First-principles data

Ti3Co3Ge2Si in P-6
functional: SevenNet-0 (machine-learned potential)
elastic constant C44: 65.52 GPa
polycrystalline Poisson's ratio ν (Hill average): 0.368
polycrystalline longitudinal elastic wave velocity vl: 5.919 km/s
shear sound speed (polycrystalline): 2.701 km/s
elastic Debye temperature θD: 380.2 K

PrYO2F2 in R3m, no. 160
functional: PBEsol
computed Eg: 0.0 eV

CsCu2Cl3 in Cmcm, +1.5% biaxial strain in the (001) plane
functional: SevenNet-l3i5 (machine-learned potential)
mean atomic volume: 28 A^3/atom
observed: unstrained CsCu2Cl3 (Cmcm): volume 26.35 Å³/atom (diffraction)

cubic BP
functional: PET-OMat-S (machine-learned potential)
mean atomic volume: 12 A^3/atom
observed: volume 11.68 Å³/atom (diffraction)

AgInSn in F-43m, no. 216
functional: r2SCAN
mean atomic volume: 26 A^3/atom

CsPbBr3 in Pm-3m, no. 221, on the lattice of CsPbI3
functional: PBE
computed minimum vertical band gap: 2.228 eV

BaCaZr2O6 in Amm2, no. 38
functional: revPBE
ΔEf: -3.2 eV/atom

TiNbSi2 in Pmmm, no. 47, +3% uniaxial strain along [010]
functional: LDA
distance from Nb to its farthest first-shell neighbor: 2.916 Å
average Poisson strain: -1.408 %

ZnHgSTe in R3m, no. 160
functional: PBEsol
remark: doubtful: it includes the strain energy of another functional's geometry
ΔEf: -0.3 eV/atom

Ga2AlBN4 in Cm, at 4.5 GPa
functional: rVV10
electron effective mass: 0.29 mₑ

Y2Sc5N7 in R-3m, no. 166, -0.75% biaxial strain in the (0001) plane
functional: PET-OMAD-S (machine-learned potential)
strain energy: 1.893 meV atom⁻¹
average in-plane stress (tensile positive): -3.414 GPa

NbWMo2Si8 in I-4m2, no. 119
functional: PBE
mean atomic volume: 14 A^3/atom

TiWRuNi in P4mm, no. 99
functional: PET-OMat-S (machine-learned potential)
remark: without LO-TO splitting
maximum zone-center phonon frequency (no LO-TO splitting): 269 cm-1

TiB in Pnma, +2% biaxial strain in the (100) plane
functional: PBE
DOS within ~0.2 eV of EF: 0.544 states/eV per atom
strain energy: 12.08 meV atom⁻¹
average in-plane stress (tensile positive): 8.768 GPa

Fe3Rh3AsP2 in Pm, no. 6, +1.5% uniaxial strain along [010]
functional: PBE
computed Eg: 0.0 eV

Li2PdAl in F-43m
functional: vdW-DF
mean atomic volume: 15 A^3/atom
observed: volume 13.72 Å³/atom (diffraction)

KLaNb2O6 in P4/mmm, no. 123
functional: r2SCAN
DOS within ~0.2 eV of EF: 0.270 states/eV per atom

Mo2SSe3 in Pmn21, no. 31, -1.6% biaxial strain in the (001) plane
functional: HSE06
computed minimum vertical band gap: 1.657 eV

NaNiTiO4 in Imma, no. 74
functional: PBE+U
mean atomic volume: 12 A^3/atom

Nb4Zn3Al6Si3 in Pmm2
functional: LDA
remark: doubtful: it includes the strain energy of another functional's geometry
ΔEf: -0.4 eV/atom

CeTe3, sheet, -2% biaxial strain in its plane
functional: SevenNet-l3i5 (machine-learned potential)
strain energy: 10.47 meV atom⁻¹
mean in-plane stress (σxx + σyy)/2 (negative in compression): -3.586 N/m

In4ClBr3 in Cmmm
functional: PET-MAD-S 1.6 (machine-learned potential)
remark: without LO-TO splitting
maximum zone-center phonon frequency (no LO-TO splitting): 112 cm-1

pyrochlore AgTaO3 in Fd-3m, no. 227, -1.2% biaxial strain in the (110) plane
functional: MACE-MPA-0 (machine-learned potential)
mean atomic volume: 14 A^3/atom
observed: unstrained AgTaO3 (R3c): volume 12.10 Å³/atom (diffraction)

Ge5SiN8 in R-3m, no. 166
functional: PET-OMat-S+D3(BJ) (machine-learned potential)
bulk modulus B0: 227 GPa

Pb3HfTi2O9 in Pmm2, no. 25
functional: PBEsol
softest optical mode frequency at q = 0 (negative if unstable): 40.73 cm-1

Ta2WMoS8 in Pmm2
functional: PBE+D3(BJ)
a-axis length: 3.233 Å
unit-cell edge length b: 11.96 Å
lattice constant c: 5.608 Å
density ρ: 6.877 g/cm3
avg. NN distance rNN: 2.421 Å
shortest Ta–neighbor distance in the first coordination shell: 2.441 Å

orthorhombic NaTaO3 in Pnma, no. 62, -2% uniaxial strain along [001]
functional: PET-OMat-S (machine-learned potential)
strain energy: 3.016 meV atom⁻¹
uniaxial stress (tension positive): -4.014 GPa

Pd3IrPt2Ge3 in Pm, no. 6, -1.5% biaxial strain in the (010) plane
functional: r2SCAN
a-axis length: 6.259 Å
unit-cell edge length b: 3.828 Å
lattice constant c: 6.263 Å
density ρ: 13.56 g/cm3
avg. NN distance rNN: 2.471 Å
shortest Pd–neighbor distance in the first coordination shell: 2.408 Å

L12 Ni3Si, +1% biaxial strain in the (001) plane
functional: PBEsol
⟨vF⟩: 1.671 10⁵ m/s
strain energy: 2.018 meV atom⁻¹
average in-plane stress (tensile positive): 3.252 GPa

Ga2NAs in P3m1, no. 156, -2.4% biaxial strain in the (0001) plane
functional: PBEsol
out-of-plane strain normal to (0001): 1.270 %

Cd2ZrTiO4S2 in I4mm, no. 107
functional: LDA
electron effective mass: 0.33 mₑ

HfCo3P2 in P6/mmm
functional: r2SCAN
remark: doubtful: it includes the strain energy of another functional's geometry
ΔEf: -0.6 eV/atom